DFT results

DFT (PBEsol) predicts that WMoN2 [P63/mmc, no. 194] (+1.6% isotropic strain within the (0001) plane) has a volume of 10.1 Å³ per atom.

PBE+U predicts that NaNi2AgF7 [C2/c, no. 15] has a volume of 12.8 Å³ per atom.

PET-OMat-S (machine-learned potential) gives Sc2Al2Sn [P4/mbm] a bulk modulus of 71 GPa.

r2SCAN meta-GGA predicts that Y3TaO7 [Cmcm] (remark: doubtful: it includes the strain energy of another functional's geometry) has an energy relative to the C2221 structure of 2.19 meV/atom.

PET-OMat-S (machine-learned potential) predicts that CrN [P63/mmc, no. 194] has a lowest optical phonon at the zone centre (negative if imaginary) of -123.9 cm⁻¹.

DFT (PBE) gives VNiSi [F-43m, no. 216] (+3% isotropic strain within the (111) plane) a magnetic moment of 0.31 μB per atom.

DFT (PBE) gives hcp Ir (-2% isotropic strain within the (0001) plane) a volume of 14.3 Å³ per atom. Experimentally, unstrained Ir (Fm-3m) has a volume of 14.15 Å³/atom (diffraction).

HSE06@PBE predicts that InGa3Se2S2 [P3m1] (+1.2% biaxial strain in the (10-10) plane) has a calculated band gap of 1.46 eV.

r2SCAN meta-GGA predicts that Zr4TiC2N3 [I4/mmm] has a formation energy of -1.61 eV per atom.

r2SCAN+D3(BJ) predicts that Hg5ZnP2BiAs [Amm2, no. 38] has a calculated band gap of 0.00 eV.

GFN1-xTB (tight binding) gives Al6P5As [P3m1, no. 156] (+2% isotropic strain within the (0001) plane) a volume of 22.1 Å³ per atom.

PET-OMAD-S (machine-learned potential) gives Ca3PbSe [Pm-3m, no. 221] (P = 1 GPa) a longitudinal speed of sound in a polycrystal of 4.021 km/s, a transverse speed of sound in a polycrystal of 2.340 km/s and an elastic Debye temperature of 245.5 K.

optB88-vdW predicts that HgTe [P63/mmc, no. 194] has a formation energy of -0.09 eV per atom. Measurements on HgTe (F-43m) find a formation enthalpy of -33.9 kJ/mol (298 K).

DFT (PBE) predicts that BaMgTe2O7 [Ama2, no. 40] (ε = +3% along [100], all other strain components zero) has an electron effective mass of 1.19 electron masses.

DFT (PBEsol) predicts that Ti2Ru2CN [I-4m2, no. 119] has a density of 7.844 g/cm³, a mean distance to the nearest neighbour of 2.029 Å, a lattice constant a of 4.168 Å, a lattice constant c of 7.894 Å and a mean distance from the Ru site to its 3 nearest neighbours of 2.080 Å.

r2SCAN meta-GGA gives WMo3N4 [C2/m] (-2.4% biaxial strain in the (100) plane) a calculated band gap of 0.00 eV.

DFT (PBEsol) predicts that CaCu5 [P6/mmm, no. 191] (+0.5% isotropic strain within the (11-20) plane) has a density of states within about 0.2 eV of the Fermi level of 0.433 states/eV per atom and an energy relative to the unstrained cell of 0.093 meV/atom.

GW (G0W0@PBE) gives anatase HfO2 [I41/amd] a calculated smallest direct gap of 6.555 eV. Measurements on HfO2 (monoclinic, P21/c) find a smallest direct gap of 5.61 eV (powder, 300 K, diffuse reflectance).

GFN1-xTB (tight binding) gives WMoS4 [R3m] (remark: doubtful: it relaxed to a cell whose proportions differ from the given one's by over 8%) a calculated smallest direct gap of 1.188 eV. As measured, Mo0.5W0.5S2 (alloy, 2H, P63/mmc) has a smallest direct gap of 1.94 eV (80 K, reflectance spectroscopy).

HSE06 hybrid DFT predicts that GeO [Cmc21, no. 36] (P = 1 GPa) has a calculated band gap of 2.65 eV.

HSE06@PBE predicts that BiTaO4 [I41/a, no. 88] has a calculated band gap of 4.66 eV. Experimentally, BiTaO4 (phase not stated) has a band gap of 2.7 eV.

DFT (PBEsol) gives Cd3SeTe2 [P3m1, no. 156] (+1% [0001] uniaxial strain) an energy relative to the unstrained cell of 0.530 meV/atom and a uniaxial stress, positive in tension of 0.545 GPa.

SevenNet-0 (machine-learned potential) predicts that FePtNi2 [Pmm2, no. 25] has a lowest optical phonon at the zone centre (negative if imaginary) of 83.26 cm⁻¹.

DFT-LDA gives Ti7Nb2 [P-6m2, no. 187] a density of states within about 0.2 eV of the Fermi level of 1.320 states/eV per atom.